First-principles data

| formula | symmetry | case | functional | result | experimental value |
|---|---|---|---|---|---|
| Y2InGaAl3P7 | Cm | - | GW (G0W0 from r²SCAN) | calculated minimum direct energy gap 2.083 eV | - |
| R-Nb2O5 | C2/m | +2% biaxial strain in the (010) plane | HSE | calculated minimum direct energy gap 4.451 eV; hole effective mass mh* harmonically averaged over directions 1.924 m₀; strain energy 8.289 meV per atom; ⟨σ∥⟩ (tension positive) 4.750 GPa | unstrained Nb2O5 (orthorhombic T-phase, Pbam): band gap = 3.42 eV (powder, UV-vis spectroscopy) |
| Sr3CaO4 | Pm-3m | - | LC-ωPBE | calculated minimum direct energy gap 10.29 eV | - |
| La4NiO8 | Cmmm | -1% uniaxial strain along [001] | LDA | calculated minimum direct energy gap 0.614 eV | - |